Simulation summary

formula & space group & case & method & remark & V/N [Å3/atom] & measured \\
\hline
Ag$_{3}$Ba$_{2}$YO$_{6}$ & P4/mmm, #123 & - & r2SCAN meta-GGA & - & 17.0 & - \\
delafossite AgAlO2 & R-3m & - & HSE06 hybrid DFT & - & 11.0 & AgAlO2 (P63/mmc): volume = 11.09 Å³/atom (diffraction) \\
Pd$_{2}$TiZr & P4/mmm, #123 & -1.5% (001) biaxial strain & SevenNet-0 (machine-learned potential) & - & 17.6 & - \\
TaTe2 & R3m & at 6 GPa & DFT-LDA & - & 22.7 & TaTe2 (C2/m) at ambient pressure: volume = 26.32 Å³/atom (diffraction) \\
ThSi2-type yttrium disilicide & I4$_{1}$/amd, #141 & +2.4% (001) biaxial strain & r2SCAN+D3(BJ) & - & 19.0 & unstrained YSi2 (P6/mmm): volume = 17.53 Å³/atom (diffraction) \\
pentaniobium trisilicide (Nb$_{5}$Si$_{3}$) & I4/mcm, #140 & -2.4% (110) biaxial strain & DFT (PBEsol) & - & 15.3 & unstrained Nb5Si3 (I4/mcm): volume = 16.03 Å³/atom (diffraction) \\
Pb$_{2}$Sn$_{3}$Si$_{3}$ & P3m1, #156 & at a pressure of 3 GPa & r2SCAN meta-GGA & - & 28.9 & - \\
ZnMg$_{7}$ & P$\bar{6}$m2, #187 & ε_[1$\bar{1}$00] = +1%, uniaxial & BEEF-vdW & - & 21.9 & - \\
Y$_{4}$Ba$_{3}$O$_{9}$ & R3, #146 & - & PET-MAD-S 1.6 (machine-learned potential) & doubtful & 17.1 & - \\
CaPO$_{3}$ & R$\bar{3}$, #148 & - & r2SCAN meta-GGA & - & 10.3 & - \\
Pb$_{8}$S$_{3}$Se$_{4}$Te & P4/mmm, #123 & - & SCAN+rVV10 & - & 28.5 & - \\
Ba$_{3}$AsClBr$_{2}$ & P4/mmm, #123 & - & TM & - & 39.5 & - \\
tantalum diselenide (TaSe$_{2}$) & R$\bar{3}$m, #166 & ε_[1$\bar{1}$00] = +0.8%, uniaxial & rev-vdW-DF2 & - & 22.4 & unstrained TaSe2 (P63/mmc): volume = 21.75 Å³/atom (diffraction) \\
Zn$_{3}$Se$_{2}$Te & I$\bar{4}$m2, #119 & - & PET-MAD-S 1.6 (machine-learned potential) & - & 24.6 & - \\
GaIn$_{6}$As$_{6}$Sb & R3m, #160 & +2.4% (0001) biaxial strain & PET-OMat-S (machine-learned potential) & - & 30.9 & - \\
FeZr$_{2}$Hf$_{4}$As$_{2}$ & Amm2, #38 & ε_[010] = -2%, uniaxial & HSE12 & - & 18.7 & - \\
In$_{4}$BNSb$_{4}$ & R3m, #160 & - & PET-OMat-S (machine-learned potential) & - & 28.2 & - \\
anatase-type zirconia & - & - & SevenNet-l3i5 (machine-learned potential) & - & 14.9 & ZrO2 (P21/c): volume = 11.73 Å³/atom (298 K, diffraction) \\
AlCrF$_{6}$ & Fm$\bar{3}$m, #225 & - & MACE-MPA-0 (machine-learned potential) & - & 13.4 & - \\
GeSi$_{5}$ & P$\bar{3}$m1, #164 & - & PET-OMat-S (machine-learned potential) & - & 20.9 & - \\
HgCu$_{2}$SiSeTe$_{3}$ & Cm, #8 & - & N12 & - & 26.2 & - \\
SnCd2HgS4 & I-42m & - & rMS-RPBEl & - & 28.3 & - \\
PbHgCu$_{2}$S$_{2}$Te$_{2}$ & Fmm2, #42 & - & PET-OMAD-S (machine-learned potential) & - & 25.8 & - \\
V$_{2}$CS & P6$_{3}$/mmc, #194 & - & DFT-LDA & - & 10.7 & - \\
PbMg$_{2}$O$_{4}$ & C2/m, #12 & - & TPSS & - & 12.4 & - \\
carbon disulfide (CS$_{2}$) & P4$_{2}$/mnm, #136 & +1.5% (001) biaxial strain & vdW-DF & - & 27.5 & - \\
PtVHf$_{2}$ & P4/mmm, #123 & - & PET-OMAD-S (machine-learned potential) & - & 17.4 & - \\
potassium hexabromotitanate (K$_{2}$TiBr$_{6}$) & I4/m, #87 & - & HSE06 hybrid DFT & - & 32.7 & - \\
monoclinic silver carbonate & - & ε_[100] = +0.75%, uniaxial & LAK & - & 13.3 & unstrained Ag2CO3 (P21/m): volume = 12.57 Å³/atom (diffraction) \\
Ru$_{3}$Fe & I4/mmm, #139 & - & BEEF-vdW & - & 13.4 & - \\
BaAu2Si & P63/mmc & - & DFT (PBEsol) & - & 23.9 & - \\
Ga3Al2N4P & R3m & - & PET-OMAD-S (machine-learned potential) & - & 12.4 & - \\